{"compound": "orthorhombic silicon diselenide", "space_group": "Ibam", "system": "biaxially strained by -1.5% in the (100) plane", "experiment": "unstrained SiSe2 (bulk chain structure of edge-sharing tetrahedra, Ibam): highest zone-centre phonon = 515 cm⁻¹ (Raman)", "method": "rev-vdW-DF2", "remark": "without LO-TO splitting", "highest zone-center phonon [cm-1]": 490}
{"compound": "Cd2SeTe", "space_group": "P2", "method": "GGA-PBEsol", "mean distance from the Cd site to its 4 nearest neighbours [Å]": 2.758}
{"compound": "Pb2OS", "space_group": "P-4m2", "method": "r2SCAN+rVV10", "electron effective mass [m_e]": 0.14}
{"compound": "Fe4Ti2O9", "space_group": "Cc", "method": "r²SCAN", "largest spin moment on one atom [μB]": 4.000}